LiAgBeSiS4 (space group I-4) by r2SCAN meta-GGA -> calculated energy band gap 3.12 eV
rhombohedral potassium niobium oxide (space group R3m) by r2SCAN meta-GGA -> calculated energy band gap 2.72 eV
Be2In3Al2Si2N9 (space group Pna21) by HSE06 hybrid DFT -> calculated energy band gap 3.73 eV
SmNiGa4 (space group Cmcm) by r2SCAN meta-GGA (remark: 4f levels left out) -> calculated energy band gap 0.00 eV
F9 Ge2 Nb1 (space group P-3c1) by HSE06 hybrid DFT -> calculated energy band gap 4.39 eV
Bi4 Nb10 O36 Tc1 W1 (space group P-1) by r2SCAN meta-GGA -> calculated energy band gap 1.58 eV
Sc2Se3 (space group R-3m) by G0W0 with spin-orbit coupling -> calculated energy band gap 2.36 eV [experiment: Sc2Se3 (Fddd): band gap = 2.13 eV]
Bi1 Ru3 Sb5 (space group P2_1) by HSE06 hybrid DFT -> calculated energy band gap 0.43 eV
B32 Br1 Cu2 Li6 Ti12 (space group R-3m) by r2SCAN meta-GGA -> calculated energy band gap 0.00 eV
Bi2 Ga1 O6 Tl1 (space group Pcc2) by HSE06 hybrid DFT -> calculated energy band gap 2.19 eV
As2 Mg1 Zn1 (space group P2_12_12_1) by HSE06 hybrid DFT -> calculated energy band gap 1.11 eV
Zn2SnSiN4 (space group Pc) by HSE06 hybrid DFT -> calculated energy band gap 2.93 eV
Ge6 Po1 S23 Si6 (space group P1) by r2SCANh -> calculated energy band gap 2.38 eV
Hf2 N1 O5 Ta1 (space group Pca2_1) by HSE06 hybrid DFT -> calculated energy band gap 4.10 eV
Ir1 O6 Sr3 (space group Ia-3) by HSE06 hybrid DFT -> calculated energy band gap 2.19 eV
La23MoO26(O2)11 (space group Pm) by r2SCAN meta-GGA -> calculated energy band gap 0.55 eV
B2 O11 Si4 (space group P1) by HSE06 hybrid DFT -> calculated energy band gap 7.79 eV
F1 N1 Si1 (space group Pca2_1) by HSE06 hybrid DFT -> calculated energy band gap 7.22 eV
MgZn2O3 (space group P61) by HSE06 hybrid DFT -> calculated energy band gap 3.36 eV [experiment: MgZn2O3 (alloy, P63mc): band gap = 3.99 eV (film, optical transmission)]
Rb2ScInSe4 (space group R-3m) by r2SCAN meta-GGA -> calculated energy band gap 1.92 eV
As1 Ba2 Cu1 Ra2 S3 (space group P6_3/mmc) by r2SCAN meta-GGA -> calculated energy band gap 0.73 eV
Cs2 F1 O12 Sb4 Y1 (space group R-3) by HSE06 hybrid DFT -> calculated energy band gap 4.07 eV
Ag2 Br4 Cs3 F5 H4 (space group P-42m) by HSE06 hybrid DFT -> calculated energy band gap 3.93 eV
Mg1 N1 Si1 (space group P-3m1) by HSE06 hybrid DFT -> calculated energy band gap 0.00 eV
Li1 Mo16 O56 Tc1 Zn6 (space group P1) by HSE06 hybrid DFT -> calculated energy band gap 1.97 eV
Hf1 S3 Sn1 (space group Pnma) by HSE06 hybrid DFT -> calculated energy band gap 1.83 eV
H2 O3 Zr1 (space group P2_1/c) by HSE06 hybrid DFT -> calculated energy band gap 6.02 eV
LaNbO4 (lanthanum orthoniobate) (space group C2/c) by HSE06 hybrid DFT -> calculated energy band gap 5.17 eV [experiment: LaNbO4 (monoclinic fergusonite, C2/c): band gap = 4.35 eV (powder, UV-vis diffuse reflectance)]
S7 Sc2 Si2 (space group P2_1/c) by HSE06 hybrid DFT -> calculated energy band gap 2.21 eV
Ag1 Al1 Cd1 K3 Mg3 S7 Se5 Y3 (space group P1) by HSE06 hybrid DFT -> calculated energy band gap 2.88 eV
Cs1 F1 Ni1 O2 (space group Ama2) by r2SCAN+U -> calculated energy band gap 0.91 eV
Ba2AlTaO6 (barium aluminum tantalate) (space group P6_3mc) by HSE06 hybrid DFT -> calculated energy band gap 5.07 eV